Simulation summary

crystal  space group  case  functional  remark  result  observed
SnGe3Se4  -  sheet, +0.8% biaxial strain in its plane  rSCAN  doubtful: it relaxed to a cell whose proportions differ from the given one's by over 8%  ionisation energy 5.02 eV  -
AgAuF$_4$  I4/mcm  +2% biaxial strain in the (001) plane, other dimensions held  PET-OMat-S+D3(BJ) (machine-learned potential)  -  strain energy per atom 3.216 meV atom⁻¹; half-trace of the in-plane stress tensor (compression negative) 1.576 GPa  -
PtNiSi$_2$  Pmn2$_1$  -2.4% biaxial strain in the (001) plane  DFT (PBE)  -  density of states N(E) averaged over approximately E$_F$ ± 0.2 eV 0.310 states/eV per atom  -
ordered GaP$_{0.5}$As$_{0.5}$  P$\bar{4}$m2  -  DFT (PBEsol)  -  wavenumber of the lowest-lying optical phonon at the Brillouin zone centre (negative if imaginary) 68.32 1/cm  -
Li$_2$ZrMoO$_4$  P$\bar{6}$m2  -  DFT (r2SCAN)  -  density of states N(E) averaged over approximately E$_F$ ± 0.2 eV 0.611 states/eV per atom  -
ordered Ba$_{0.5}$Sr$_{0.5}$ZrO$_3$  P4/mmm  -  SevenNet-l3i5 (machine-learned potential)  -  cell volume per atom 15.1 Å³/atom  -
InGa  Aem2  -1.2% uniaxial strain along [001]  DFT (r2SCAN)  -  longest In bond length in the first coordination shell 3.157 angstrom; mean lateral strain ε$_{lat}$ 0.381 %  -
Ge5C3  Pmm2  -  DFT (PBE)  -  cell volume per atom 14.6 Å³/atom  -
CaCu$_3$Pt$_4$O$_{12}$  Im$\bar{3}$  -  DFT (PBE)  -  cell volume per atom 11.0 Å³/atom  volume 10.50 Å³/atom (diffraction)
Pb2ZrTiO6  P4mm  -2% uniaxial strain along [110]  DFT (PBE)  -  mean lateral strain ε$_{lat}$ 1.956 %  -
B$_3$SbN$_2$As$_2$  P3m1  on the lattice of B3AlN2As2  DFT (PBEsol)  -  average nearest-neighbour interatomic distance 1.731 angstrom; Sb-site bond length averaged over the 3 nearest neighbours 2.163 angstrom  -
Ba2CaWO6  I4/m  +2.4% biaxial strain in the (110) plane  GLLB-SC  -  average electron effective mass 1.31 m0  -
ordered Sn$_{0.5}$Si$_{0.5}$InO$_3$  I4/m  -  MACE-MPA-0 (machine-learned potential)  -  formation enthalpy -1.61 eV/atom  -
Ti2ZrO6  Immm  on the lattice of Hf2ZrO6  hybrid DFT (HSE06)  -  computed band gap 2.75 eV  -
CaCd$_2$As$_2$  P$\bar{3}$m1  -1.5% biaxial strain in the (0001) plane  PBEsol+D3  -  harmonic mean of the directional hole effective masses 0.094 m0; strain energy per atom 4.324 meV atom⁻¹; half-trace of the in-plane stress tensor (compression negative) -2.093 GPa  -
TiTa  P$\bar{3}$m1  -  rSCAN  -  formation enthalpy 0.16 eV/atom  -